First-principles data

According to r2SCAN+rVV10, Na2ZnSnO4 (P2/m) has a volume of 11.3 A^3/atom.
At the r2SCAN meta-GGA level, the (10-10) surface of Ca5Al5Sn (P-6m2) shows a surface energy per unit area of 0.86 J/m².
According to r2SCAN+rVV10, Sr₃DyRhO₆ (R3̄c) has a calculated density of 6.72 g cm⁻³ and a formation energy ΔEcp relative to the most competing phases of -62 meV per atom.
According to r2SCAN meta-GGA, Sm₈Sb₃O₈ (C2/m) has a volume of 20.3 A^3/atom.
At the evGW0 level, CsCuO₂ (Cmcm) shows a computed energy gap of 3.84 eV.
According to Boltzmann equation in the hybrid HSE06, Lu2Sn2O7 (Fd-3m) has a fractional contribution of the wave-like channel to κph at T = 300 K (BTE, HSE06 force constants) of 27.53 %, a lattice thermal conductivity anisotropy ratio κ_max/κ_min at 300 K (BTE, HSE06) of 1.00, a lattice contribution to the thermal conductivity at 300 K, minimized over direction (Boltzmann equation, HSE06 hybrid functional) of 2.20 W/mK, an avg. phonon linewidth/frequency (300 K, BTE, HSE06) of 6.68 %, an average lattice thermal conductivity at 300 K from the Boltzmann transport equation (HSE06) of 2.20 W/mK and a directionally averaged HSE06 κL at 300 K with 20 nm grains of 1.38 W/mK.
According to HSE06 hybrid DFT, Sr4Al6O12Se (I-43m) has a computed energy gap of 4.12 eV.
According to r2SCAN+U, Cu₂Fe₂Ge₄O₁₃ (P2₁/m) has a calculated density of 4.88 g cm⁻³ and a formation energy ΔEcp relative to the most competing phases of 27 meV per atom.
According to ensemble Monte Carlo (on r2SCAN's valleys corrected by HSE06), zinc-blende GaAs (F-43m) has an electron ⟨v⟩ over the first 50 nm travelled at F = 100 kV/cm and T = 600 K of 4.27 10⁷ cm/s and a drift velocity of electrons at 600 K in an electric field of 100 kV/cm of 0.52 10⁷ cm/s.
At the r2SCAN meta-GGA level, KNa₂ (P3̄m1) shows a r2SCAN plasma frequency of 4.57 eV, an electron-phonon resistivity at 77 K in the Ziman approximation of 2.50 uOhm cm, a r2SCAN Drude scattering time τ at 300 K of 21.1 fs, a phonon-limited temperature coefficient of resistivity α (r2SCAN, 300 K) of 0.340 % per K, a ρ_max/ρ_min over crystal directions in r2SCAN of 1.10 and an electrical resistivity due to phonon scattering at 300 K in the direction of highest conductivity, calculated with r²SCAN of 10.41 uOhm cm.
At the PBEsol+DMFT at 600 K with no U on the anions level, FeSbO₄ (Cmmm) shows a threshold energy hν for an absorption coefficient of 5 per μm (insulator, DMFT) of 2.7 eV, a DMFT absorption coefficient at 633 nm of 1.7 per μm, a DMFT reflectance at 633 nm of 15 %, a paramagnetic band gap in the DMFT optical calculation of 0.8 eV and a fraction of incident solar energy absorbed by the 200 nm insulating layer in DMFT of 27 %.
At the r2SCAN meta-GGA level, K2NiF4-type Sr₂RuO₄ shows an enthalpy of formation of -2.35 eV/atom.
According to r2SCAN meta-GGA, ZrMo₇ (P4/mmm) has an energy width of the hyperbolic regime of 0.00 eV, a CIELAB chroma C*ab of 3, a L* of 83, an a* (redness/greenness) of -1, a CIE 1976 colour parameter b* of 3 and a minimum principal-axis plasma energy ħω_p,min of 6.63 eV.
At the r2SCAN+U level, langasite-type Sr₃Fe₃TaSi₂O₁₄ (remark: the magnetic order is undecided) shows a largest local moment of 3.82 μ_B, a net magnetization of 0.19 T and a min(E_non-FM) − EFM of -22 meV per magnetic atom.
At the HSE06 hybrid DFT level, Bi₄Fe₃ScO₁₂ (C2) shows a computed energy gap of 3.47 eV.
According to r2SCAN meta-GGA, the (01-1) surface of Mg2Zr5O12 (P-1) has a surface energy per unit area of 1.06 J/m².
At the Boltzmann equation in the hybrid HSE06 level, ScMo₂O₆ (P2₁) (remark: without scattering by spins) shows a maximum-to-minimum directional phonon thermal conductivity ratio at 300 K from HSE06 of 1.23, a HSE06 lattice thermal conductivity along the least conductive direction at 300 K of 8.69 W/mK and an average lattice thermal conductivity at 300 K from the Boltzmann transport equation (HSE06) of 9.61 W/mK.
At the Boltzmann equation in r2SCAN, with As's mass set to 31 level, Zn2Ge2AsP3 (C2) (temperature: 300, mass of: As, mass: 31.0) shows a wave-like tunneling fraction of the lattice thermal conductivity at 300 K from the Boltzmann transport equation in r2SCAN with the mass of one element altered of 0.29 %, a 4-phonon to total scattering rate ratio τ_4ph⁻¹/τ_tot⁻¹ for heat-carrying modes with one element's mass rescaled (phonon BTE, r2SCAN, 300 K) of 9.1 %, a phonon MFP at 50% κL accumulation at 300 K from the r2SCAN BTE with the atomic mass of one element modified of 441.7 nm, a BTE-calculated LTC along the a axis at 300 K using r2SCAN with one element assigned a different mass of 38.26 W/mK, a b-axis lattice thermal conductivity at 300 K (BTE, r2SCAN) with the atomic mass of one element changed of 34.58 W/mK and a κL along c at 300 K (r2SCAN BTE, mass of one atomic species changed) of 38.03 W/mK.
At the r2SCAN meta-GGA level, Mg₂MnPd₅ (Pbam) shows a computed energy gap of 0.00 eV.
At the r2SCAN+rVV10 level, Sb₃AsS₆ (Pmc2₁) shows a lowest exciton binding energy including phonon screening of 0.00307 eV, a ground-state exciton radius with lattice screening of 40.5 angstrom, an upper phonon energy cutoff capturing nine-tenths of the lattice contribution to screening of 39 meV and a relative decrease in exciton binding energy from phonon screening (lowest exciton, direct or indirect) of 92 %.
At the r2SCAN meta-GGA level, Nb5Bi (Cmmm) shows a shear modulus G of 36 GPa and a modulus of elasticity of 102 GPa.
According to r2SCAN meta-GGA, KLiSO4 (Pna21) has a net spin moment of 0.00 μB/atom.
At the an optimally tuned hybrid with spin-orbit coupling level, SrZnO₂ (Pnma) shows a computed energy gap of 4.68 eV. When SrZnO2 (Pnma) is measured, the band gap is 3.95 eV (nanostructure, optical absorption edge).
According to r2SCAN meta-GGA, Sc₂Al (P6₃/mmc) has an enthalpy of formation of -0.37 eV/atom.